Formula; Symmetry; Case; Theory; Remark; Result; measured
BaSrLa2I10; C2; -; DFT-r2SCAN; -; ΔEf -1.99 eV per atom; -
monoclinic cesium dititanate; C2/m, #12; -; DFT-HSE06; -; theoretical bandgap energy 5.17 eV; -
tetragonal BiSbOS2; P4/nmm, #129; -; HISS+SOC; -; theoretical bandgap energy 0.47 eV; -
orthorhombic Sr3Ga2SnSi; Imm2, #44; -; DFT-HSE06; -; volume per atom 29.1 Å³ per atom; -
triclinic TiZr2Se3S3; P1, #1; on the lattice of HfZr2Se3S3; r2SCAN+D3(BJ); -; theoretical direct band gap 0.972 eV; -
rhombohedral BSiAsN4; R3, #146; -; MACE-MPA-0 (machine-learned potential); -; "C44 13.70 GPa; Poisson's ratio (Voigt–Reuss–Hill average) 0.354"; -
orthorhombic CsMgAuSe2; Cmme, #67; -; DFT-PBEsol; -; "arithmetic mean of the Voigt and Reuss shear moduli 9.92 GPa; Young's modulus E in the Hill approximation 25.83 GPa; Poisson's ratio (Voigt–Reuss–Hill average) 0.302; polycrystalline longitudinal sound velocity 2.436 km/s; shear sound speed (polycrystalline) 1.296 km/s"; -
hexagonal SrMgZn4; P6/mmm, #191; -; DFT-HSE06; without LO-TO splitting; top zone-centre optical mode 218 cm^-1; -
orthorhombic ZrTaAu8; Cmmm, #65; -; DFT-r2SCAN; -; volume per atom 18.0 Å³ per atom; -
Li7TaO6; R3; -2.4% uniaxial strain along [0001]; DFT-PBEsol; -; theoretical direct band gap 4.712 eV; -
hexagonal BaCdOPo; P63mc, #186; -; DFT-r2SCAN; -; theoretical bandgap energy 1.22 eV; -
hexagonal W2GaC; P63/mmc, #194; at 3 GPa; DFT-PBEsol; -; D(E) averaged from about 0.2 eV below to about 0.2 eV above EF 0.522 states/eV per atom; -
MgAg2Sn; P4/mmm; -; DFT-r2SCAN; doubtful; mean carrier speed at the Fermi energy 10.91 10⁵ m/s; -
tetragonal TiRuAu2; P4/mmm, #123; -; DFT (LDA); -; "D(E) averaged from about 0.2 eV below to about 0.2 eV above EF 0.428 states/eV per atom; mean carrier speed at the Fermi energy 2.282 10⁵ m/s"; -
trigonal LaZrCo2Si2; P-3m1, #164; -; vdW-DF2; -; volume per atom 18.8 Å³ per atom; -
CsRbLi2Zn2S4; C2; -; DFT-HSE06; -; ΔEf -1.20 eV per atom; -
orthorhombic manganese telluride; Cmc21, #36; +2.4% uniaxial strain along [100], other dimensions held; PBE0-1/3; -; theoretical bandgap energy 4.32 eV; unstrained MnTe (NiAs type, P63/mmc): band gap 1.3 eV (bulk crystal)
orthorhombic VCrPt4; Pmmm, #47; -; DFT (LDA); -; net magnetization 0.12 μ_B/atom; -
Ta4CoSi; I422; -; DFT-HSE06; -; "D(E) averaged from about 0.4 eV below to about 0.4 eV above EF 0.639 states/eV per atom; max. Γ phonon freq. (computed cell) 435.1 cm^-1; excess enthalpy over a mechanical mixture of I4/mcm Ta2Si and I4/mcm Ta2Co -23.00 meV per atom"; -
AlInGa4PAs5; Pmm2; -; AM05; -; "direction-averaged hole mass mh (harmonic mean) 0.116 mₑ; excess enthalpy over a mechanical mixture of Pmm2 In2Ga4PAs5 and Pmm2 Al2Ga4PAs5 5.217 meV per atom"; -
tetragonal Sr2Ni3P4; P-4m2, #115; -; PBEsol+DMFT; -; "largest persistent d-electron local moment in the paramagnet 0.094 μ_B; max. d-shell μ_inst 0.993 μ_B; quasi-particle mass in units of the bare band mass 1.254"; -
tetragonal Cs2SiCl5I; I4mm, #107; -; DFT-r2SCAN; -; direction-averaged hole mass mh (harmonic mean) 1.203 mₑ; -
cubic zinc peroxide; -; -; DSH; -; theoretical bandgap energy 5.92 eV; ZnO2 (Pa-3): band gap 4.6 eV (nanostructure, optical absorption)
trigonal CaLaPd2As2; P-3m1, #164; -; DFT-r2SCAN; without LO-TO splitting; top zone-centre optical mode 222 cm^-1; -
trigonal CsKAsF6; P3m1, #156; -; DFT-HSE06; -; theoretical bandgap energy 0.00 eV; -
Y2Au2Zn; Cmmm; -; DFT-PBEsol; -; volume per atom 21.8 Å³ per atom; -
tetragonal Hf3Zn2In; P4/mmm, #123; -; PET-OMat-S (machine-learned potential); -; lowest optical-branch frequency at the BZ center (negative for an imaginary mode) 61.43 cm^-1; -
rhombohedral aluminum monotelluride; R3m, #160; -; r2SCAN+rVV10; -; volume per atom 31.4 Å³ per atom; -
tetragonal Mg2CuGaSe4; I-42m, #121; +1.6% uniaxial strain along [110]; DFT-PBEsol; -; lowest optical-branch frequency at the BZ center (negative for an imaginary mode) 61.94 cm^-1; -
tetragonal ZrVW2; P4/mmm, #123; -; DFT (LDA); -; "D(E) averaged from about 0.2 eV below to about 0.2 eV above EF 1.142 states/eV per atom; mean carrier speed at the Fermi energy 4.371 10⁵ m/s"; -
NbIr; P4/mmm; -1.5% uniaxial strain along [100], other dimensions held; DFT-HSE06; without LO-TO splitting; top zone-centre optical mode 218 cm^-1; -
trigonal HfCr2SiC4; P3m1, #156; -; DFT-r2SCAN; -; ΔEf 0.18 eV per atom; -